Formula & Symmetry & Case & Functional & Remark & Result & experiment \\
\hline
LiNaNb₂O₆ & R3 & - & AM05 & - & average ε∞ 4.194; directionally averaged long-wavelength refractive index 2.048; optical anisotropy Δn (ne − no) -0.426 & - \\
S₃Se₂TeTi₃ & R3 & at 1 gigapascals & vdW-DF-C09 & - & atomic volume 20.4 Å³ per atom & - \\
CdPb₄S₃Se₂ & I4mm & (110) biaxial strain, ε = +1.5% & DFT-PBEsol & without LO-TO splitting & highest phonon wavenumber at q = 0 (without LO–TO splitting) 203 cm-1 & - \\
Al & R-3m & - & DFT-r2SCAN & - & atomic volume 15.9 Å³ per atom & Al (Fm-3m): volume = 16.60 Å³/atom (diffraction) \\